DFT results

Q: What does DFT (r2SCAN) give for rhombohedral palladium silver hydride (PdAgH) (R3m)?
A: The formation energy is -0.08 eV/atom.

Task: estimate the DFT (r2SCAN) result for monoclinic CsUO3Cl (C2/m).
Answer: formation energy -2.82 eV/atom

Q: What does DFT (r2SCAN) give for spinel magnesium thioaluminate?
A: The formation energy is -1.38 eV/atom.

Q: What does vdW-DF3-opt2 give for Ac2GeTe7 (Cmm2)?
A: The formation energy is -0.86 eV/atom.

Task: estimate the rev-vdW-DF2 result for monoclinic chlorofluoromethane (CH2ClF) (P21).
Answer: formation energy -0.64 eV/atom

Q: What does DFT (r2SCAN) give for tetragonal RbKCaAuBi (P4/nmm)?
A: The formation energy is -0.61 eV/atom.

Q: What does DFT (r2SCAN) give for Au2TlSb (P-6m2)?
A: The formation energy is -0.03 eV/atom.

Q: What does DFT (r2SCAN) give for cubic MgHfIr2 intermetallic (Fm-3m)?
A: The formation energy is -0.91 eV/atom.

Q: What does DFT (r2SCAN) give for ScZrN2 (R-3m)?
A: The formation energy is -2.10 eV/atom.

Task: estimate the DFT (r2SCAN) result for monoclinic SrTiGeO5 (P21/c).
Answer: formation energy -2.86 eV/atom

When NaSbF6 (Fm-3m) is measured, the formation enthalpy is -2060 kJ/mol (298 K).
Q: What does DFT (r2SCAN) give for rhombohedral sodium hexafluoroantimonate (NaSbF6) (R-3)?
A: The formation energy is -2.73 eV/atom.

Q: What does DFT (r2SCAN) give for monoclinic Sc4O4(OH)3F (Pm)?
A: The formation energy is -3.05 eV/atom.

Q: What does r2SCAN+rVV10 give for trigonal Sr2TeCl2 (P-3m1)?
A: The formation energy is -2.56 eV/atom.

Task: estimate the DFT (r2SCAN) result for orthorhombic CaPdCd2 intermetallic (Cmcm).
Answer: formation energy -0.53 eV/atom

Task: estimate the DFT (r2SCAN) result for tetragonal yttrium silicide (YSi3) (I4/mmm).
Answer: formation energy -0.32 eV/atom

Task: estimate the DFT (r2SCAN) result for monoclinic Ge3P2 (C2/m).
Answer: formation energy 0.02 eV/atom

Task: estimate the r2SCAN+rVV10 result for triclinic CsZrIBr6 (P-1).
Answer: formation energy -1.36 eV/atom

Task: estimate the r2SCAN+rVV10 result for orthorhombic TaNbNF7 (Ima2).
Answer: formation energy -3.04 eV/atom

In the lab, PON (alloy, I-42d) shows a formation enthalpy of -371.7 kJ/mol (298 K, high-temperature solution calorimetry in sodium molybdate melt).
Task: estimate the DFT (r2SCAN) result for orthorhombic phosphorus oxynitride (PON) (Ima2).
Answer: formation energy -1.24 eV/atom

Q: What does DFT (r2SCAN) give for tetragonal tantalum chromium hydride (TaCrH3) (P4/nmm) (NSP calculation)?
A: The formation energy is 0.06 eV/atom.

Task: estimate the DFT (r2SCAN) result for tetragonal barium bismuth iodide (BaBiI) (P4/nmm).
Answer: formation energy -1.48 eV/atom

Experimentally, MgZn2 (P63/mmc) has a formation enthalpy of -41.4 kJ/mol (298 K, acid solution calorimetry).
Q: What does DFT (r2SCAN) give for η-MgZn2?
A: The formation energy is -0.17 eV/atom.

Task: estimate the DFT (r2SCAN) result for cubic cesium aluminum chloride (Cs3AlCl6) (Fm-3m).
Answer: formation energy -2.11 eV/atom

Q: What does hybrid DFT (HSE06) give for monoclinic barium lanthanum tantalum oxide (Ba2LaTaO6) (C2/m)?
A: The formation energy is -3.19 eV/atom.

Q: What does DFT (r2SCAN) give for Al5C3N (P63mc)?
A: The formation energy is -0.48 eV/atom.

Measurements on Cu2Te (phase not stated) find a formation enthalpy of -10 kcal/mol (298 K).
Task: estimate the hybrid DFT (HSE06) result for cubic copper(I) telluride.
Answer: formation energy -0.12 eV/atom

Task: estimate the hybrid DFT (HSE06) result for tetragonal ZnGa2SiN4 (I-42m).
Answer: formation energy -0.70 eV/atom

Task: estimate the DFT (r2SCAN) result for orthorhombic RaAgAu intermetallic (Pmmm).
Answer: formation energy -0.51 eV/atom

Task: estimate the DFT (r2SCAN) result for orthorhombic SnTaO3F (Pna21).
Answer: formation energy -2.66 eV/atom

Q: What does DFT (r2SCAN) give for monoclinic ruthenium phosphide (RuP8) (C2/m)?
A: The formation energy is -0.22 eV/atom.

Task: estimate the DFT (PBEsol) result for rhombohedral LiLa2SbO6 (R-3).
Answer: formation energy -2.67 eV/atom

Q: What does DFT (r2SCAN) give for B2SeS (P3m1)?
A: The formation energy is -0.32 eV/atom.